Calculated properties

Q: What does HSE06 give for beryllium cadmium mercury sulfide (BeCdHgS₃) (space group #156)?
A: The electron effective mass m* is 0.18 m₀.

Q: What does HSE06 give for Be4Mg2SeTe5 (space group Cm) (at 2 GPa)?
A: The calculated band gap Eg is 2.85 eV.

Task: estimate the LDA result for Cl (space group #61) (pressure: 2 GPa).
Answer: atomic volume 19.9 Å³/atom
Experimentally, Cl (Cmce) at ambient pressure has a volume of 29.12 Å³/atom (160 K, diffraction).

Task: estimate the r2SCAN result for cesium potassium manganese selenide (CsK₂MnSe₄) (space group #121) (up-up-down magnetic order).
Answer: total magnetic moment per atom 0.08 Bohr magnetons per atom

Task: estimate the LDA result for CsHBr2 (space group I4/mcm) (+2.25% shear strain between [110] and [001]).
Answer: calculated smallest valence-to-conduction band gap at the same k-point 4.438 eV

Q: What does r2SCAN give for the Zr-Al compound Zr₂Al₃ (space group #43) ((001) plane strained biaxially by -1%)?
A: The longest Al–neighbour distance in the first coordination sphere is 3.430 Å and the out-of-plane strain ε⊥ for the (001) orientation is 0.579 %.

Task: estimate the HSE06 result for Cs2TlCl5 (space group I4mm) (+1.5% uniaxial strain along [110]).
Answer: calculated band gap Eg 3.63 eV

Task: estimate the PET-OMat-S (machine-learned potential) result for Hg₆Se₅Te (space group #1).
Answer: atomic volume 30.3 Å³/atom

Task: estimate the HSE12s result for the Pt-Ag compound Pt₈Ag (space group #139).
Answer: calculated band gap Eg 0.00 eV

Q: What does PET-MAD-S 1.6 (machine-learned potential) give for Al₄As₃N (space group #38)?
A: The atomic volume is 19.2 Å³/atom.

Task: estimate the r2SCAN result for ordered Ge₀.₇₅Si₀.₂₅ (space group #12) (+1.5% strain applied along the [100] axis) (remark: doubtful).
Answer: electron effective mass m* 0.13 m₀

Task: estimate the PBEsol result for the Ni-Co-Al compound Ni₃Co₄Al (space group #123) (at the lattice parameters of Ti₃Co₄Al).
Answer: average DOS within approximately ±0.2 eV of the Fermi level 1.813 states/eV per atom, spin polarization near the Fermi level -76.99 % and maximum local spin moment 1.528 μ_B